DFT results

AgCu<sub>2</sub>I<sub>4</sub> in P-42m, tetragonal, biaxial ε<sub>∥</sub> = -1.2%, (001) plane
functional: r2SCAN
remark: without LO-TO splitting
highest Γ-point phonon frequency: 157 cm^-1

Rh<sub>3</sub>Hg<sub>2</sub>Sb in P-3m1, trigonal
functional: r2SCAN
remark: without LO-TO splitting
highest Γ-point phonon frequency: 171 cm^-1

BaAu2SnS4 in I222
functional: r2SCAN
remark: without LO-TO splitting
highest Γ-point phonon frequency: 340 cm^-1

ordered Cd<sub>0.8</sub>Zn<sub>0.2</sub>S<sub>0.2</sub>Te<sub>0.8</sub> in R3m, rhombohedral, (11-20) biaxial strain, ε<sub>∥</sub> = -1.5%, ε<sub>⊥</sub> = 0
functional: PBEsol
remark: without LO-TO splitting
highest Γ-point phonon frequency: 278 cm^-1

cadmium selenide in R3m, rhombohedral
functional: Stillinger-Weber (force field)
remark: without LO-TO splitting
highest Γ-point phonon frequency: 260 cm^-1

Ga2AlN2P in P3m1
functional: PBEsol
remark: without LO-TO splitting
highest Γ-point phonon frequency: 698 cm^-1

ZrAgIn in F-43m
functional: GAM
remark: without LO-TO splitting
highest Γ-point phonon frequency: 168 cm^-1

epsilon-dititanium nitride
functional: LDA
remark: without LO-TO splitting
highest Γ-point phonon frequency: 675 cm^-1

Ge<sub>2</sub>BiSbTe<sub>5</sub> in Cm, monoclinic
functional: r2SCAN
remark: without LO-TO splitting
highest Γ-point phonon frequency: 168 cm^-1

barium orthogermanate in I4/mmm, tetragonal
functional: PBEsol+D3
remark: without LO-TO splitting
highest Γ-point phonon frequency: 521 cm^-1

BaZnGa<sub>2</sub>Al in I-4m2, tetragonal
functional: SevenNet-0 (machine-learned potential)
remark: without LO-TO splitting
highest Γ-point phonon frequency: 180 cm^-1

thallium(I) sulfide in P-3m1, trigonal
functional: HSE06
remark: without LO-TO splitting
highest Γ-point phonon frequency: 190 cm^-1

B4Al3NP6 in R3m
functional: r2SCAN
remark: without LO-TO splitting
highest Γ-point phonon frequency: 889 cm^-1

MoAlB<sub>4</sub> in Immm, orthorhombic
functional: HSE06
remark: without LO-TO splitting
highest Γ-point phonon frequency: 1054 cm^-1

ilmenite-type LiNbO3 in R-3
functional: PBEsol
remark: without LO-TO splitting
highest Γ-point phonon frequency: 774 cm^-1
measured: highest zone-centre phonon = 738 cm⁻¹ (powder, Raman scattering)

BaGa<sub>3</sub>Al<sub>4</sub> in P4/mmm, tetragonal
functional: PBEsol
remark: without LO-TO splitting
highest Γ-point phonon frequency: 331 cm^-1

NaScAg<sub>2</sub>Cl<sub>6</sub> in R3, rhombohedral, biaxial ε<sub>∥</sub> = -0.75%, (0001) plane
functional: r2SCAN
remark: without LO-TO splitting
highest Γ-point phonon frequency: 286 cm^-1

Tl2LaCsI6 in #146, on the lattice of RbLaTl2I6
functional: PBEsol
remark: without LO-TO splitting
highest Γ-point phonon frequency: 131 cm^-1

Na<sub>2</sub>ZnSnS<sub>4</sub> in I-42m, tetragonal
functional: PET-OMAD-S+D3(BJ) (machine-learned potential)
remark: without LO-TO splitting
highest Γ-point phonon frequency: 353 cm^-1

ordered In<sub>0.5</sub>Al<sub>0.5</sub>ScSb<sub>2</sub> in R3m, rhombohedral
functional: SevenNet-0 (machine-learned potential)
remark: without LO-TO splitting
highest Γ-point phonon frequency: 261 cm^-1

FeCoAl<sub>2</sub> in Fm-3m, cubic, P = 5 GPa
functional: BEEF-vdW
remark: without LO-TO splitting
highest Γ-point phonon frequency: 375 cm^-1

Rh<sub>5</sub>Pb<sub>3</sub> in Cmmm, orthorhombic
functional: PET-OMat-S (machine-learned potential)
remark: without LO-TO splitting
highest Γ-point phonon frequency: 187 cm^-1

ordered Cd<sub>0.125</sub>Hg<sub>0.125</sub>Zn<sub>0.75</sub>Te in P3m1, trigonal
functional: Stillinger-Weber (force field)
remark: without LO-TO splitting
highest Γ-point phonon frequency: 275 cm^-1

Li<sub>2</sub>H<sub>6</sub>PtO<sub>6</sub> in P-3, trigonal, biaxial ε<sub>∥</sub> = -2.25%, (0001) plane
functional: HSE06+D3
remark: without LO-TO splitting
highest Γ-point phonon frequency: 3685 cm^-1